With DFT (PBEsol), we obtain for CuP2Si [No. 122] a DOS near E_F (about ±0.2 eV) of 0.535 states/eV per atom.
Calculations on palladium sulfide [No. 194] (-1% biaxial strain in the (0001) plane) with DFT (PBEsol) (remark: without LO-TO splitting) yield a highest-frequency Γ mode without LO–TO splitting of 226 cm^-1. When unstrained PdS (tetragonal PdS, P42/m) is measured, the highest zone-centre phonon is 400.1 cm⁻¹ (ceramic, 10 K, Raman scattering).
With MACE-MPA-0 (machine-learned potential), we obtain for As2Ga5NSb2 [No. 160] a single-crystal elastic constant C11 of 40.22 GPa, a single-crystal elastic constant C12 of 78.36 GPa, a single-crystal elastic constant C13 of 30.86 GPa, a single-crystal elastic constant C33 of 103.3 GPa and a single-crystal elastic constant C44 of 18.65 GPa.
With WC, we obtain for Ca2P4SiSn [No. 82] (on the lattice of Cd2SnSiP4) (remark: doubtful) an effective mass of electrons of 0.79 mₑ.
With HSE06 hybrid DFT, we obtain for CoNiRu2Si4Sr4 [No. 1] (remark: doubtful: it includes the strain energy of another functional's geometry) a heat of formation of -0.5 eV per atom.
Calculations on Sr2Cu2Al [R-3m] (-1.2% biaxial strain in the (0001) plane) with r2SCAN meta-GGA (remark: doubtful) yield a strain energy per atom of 3.361 meV per atom.
Calculations on BiCa2O6Ti [No. 146] with DFT (PBEsol) yield a 589 nm reflectivity of 22.68 %, a refractive index at 589 nm of 2.110, an absorption index k at 589 nm of 1.115, a refractive index at 193 nm of 1.857 and an absorption index k at 193 nm of 1.301.
Calculations on BaAl2TiO6 [R3] (R3 order with 67% unlike pairs) with r2SCAN meta-GGA yield a heat of formation of -3.3 eV per atom.
Calculations on Hf3Pt2NiAl3 [P-62m] (+0.8% uniaxial strain along [0001]) with HSEsol yield a calculated VBM–CBM gap of 0.0 eV.
Calculations on O6ScTi2V [No. 146] (R3 order with 100% unlike pairs) with DFT (PBEsol) (remark: doubtful) yield a volume of 10 A^3/atom.
With HSE06+D3, we obtain for C4F6 [No. 166] (at 1.5 GPa) an a-axis lattice constant of 7.402 Å, a unit cell dimension c of 7.808 Å, a volumetric mass density of 2.179 g/cc, a ⟨d_NN⟩ of 1.310 Å, a minimum distance from C to its nearest neighbors of 1.190 Å and a distance from carbon to the furthest atom in its first coordination sphere of 1.454 Å.
With SevenNet-0 (machine-learned potential), we obtain for Zr8C4O [P-4m2] (+1.5% biaxial strain in the (001) plane) a volume of 16 A^3/atom.